DFT results

- SrNi2Ga2 [P4/nmm, tetragonal]: SevenNet-l3i5 (machine-learned potential) elastic stiffness coefficient c44 17.18 GPa, Poisson's ratio (Voigt–Reuss–Hill average) 0.403, polycrystalline longitudinal sound velocity 4.070 km/s, speed of sound (shear waves, polycrystal) 1.639 km/s, Debye characteristic temperature from elastic data 209.9 K
- Pt2AuSn4 [R-3m, rhombohedral]: HSE06 computed band gap Eg 0.0 eV
- Zn2SnSiAs4 (100) [I-42m, tetragonal], thickness t = 5.7 Å: HSE06 electron affinity (EA) 4.8 eV
- ordered Ge0.75Si0.25 (001) [P2_1/m, monoclinic], 13.0 Å film with H-terminated surfaces: HSE06 computed band gap Eg 1.1 eV
- FeCoPt2 (100) [I4/mmm, tetragonal], thickness t = 3.8 Å: r2SCAN (remark: doubtful: it includes the strain energy of another functional's geometry) surface energy 2.3 J/m²
- Sr4Zn [I4/mmm], neutral Sr vacancy (13-fold site), 25-atom cell: PBEsol density of electronic states g(E) within roughly 0.4 eV on either side of the Fermi level 1.177 states/eV per atom
- Hf2MnB2 [P4/mbm], Mo substituting for Mn, 1 in 6: PBEsol density of electronic states g(E) within roughly 0.4 eV on either side of the Fermi level 0.442 states/eV per atom
- wurtz-stannite Cu2CdSiS4: DD-r2SCANH computed width of the largest electronic gap close to EF 2.536 eV, computed energy separation between the highest filled and lowest empty states 2.536 eV; vs measured: band gap 2.52 eV (powder, UV/Vis/NIR diffuse reflectance)
- HfTi3C2N2 [R-3m, rhombohedral], neutral titanium vacancy (V_Ti) (next to 3 C and 3 N), cell size N_atoms = 32: r2SCAN mean outward NN displacement Δr around the defect 0.091 Å, largest host-atom relaxation distance 0.133 Å
- Pt2PdB [Cmcm]: PBEsol ΔEf -0.2 eV per atom
- Co2Al5 [P6_3/mmc, hexagonal], substitutional manganese on the cobalt site (Mn_Co) (6-fold site), substitution level 1/8: PBEsol density of electronic states g(E) within roughly 0.4 eV on either side of the Fermi level 0.402 states/eV per atom, spin polarisation of the electronic states near the Fermi level -7.19 %, total spin moment per cell 1.124 μB, highest spin magnetic moment among all atomic sites 0.768 μB
- In2Ga3Al3N8 [Cm, monoclinic], neutral aluminum antisite on the gallium site (Al_Ga) (site 2 of 3), cell size N_atoms = 32: revM11 computed width of the largest electronic gap close to EF 8.460 eV, computed energy separation between the highest filled and lowest empty states 8.460 eV
- Pt6Cu5Al [Cmmm, orthorhombic]: MACE-MPA-0 (machine-learned potential) compression modulus 178 GPa
- SrAlSiH [P3m1], (11-20) surface, 12.6 Å film: MACE-MPA-0 (machine-learned potential) surface energy 0.9 J/m²
- GaGeO3 [P-31m, trigonal]: LDA computed width of the largest electronic gap close to EF 2.282 eV, computed energy separation between the highest filled and lowest empty states 2.282 eV
- In4PAs2Sb [P-4m2, tetragonal]: HSE06 computed width of the largest electronic gap close to EF 0.352 eV, computed energy separation between the highest filled and lowest empty states 0.352 eV